Calculated properties

KLaHf2O6 (space group P4/mmm) (at 3 GPa) was studied in DFT-PBEsol, where its lowest zone-center optical phonon frequency (negative if imaginary) equals -46.49 cm⁻¹.

Pt3Cd (space group Pm-3m) was studied in WC, where its density of states N(E) averaged over approximately E_F ± 0.2 eV equals 1.006 states/eV per atom.

Within PET-OMAD-S (machine-learned potential), antifluorite Li2Te is found to have an average volume per atom of 22 Å³ per atom. As measured, it has a volume of 22.93 Å³/atom (diffraction).

Within PET-OMat-S (machine-learned potential), Co (space group Fm-3m) is found to have a G_H of 97.31 GPa, a Young's modulus (Voigt–Reuss–Hill average) of 244.9 GPa and a structural energy difference ΔE relative to the hcp phase of 17.66 meV per atom. Measurements on it find a Young's modulus of 199.7 GPa (β (fcc), 298 K). Measurements on Co (P63/mmc) find a shear modulus of 76.3 GPa.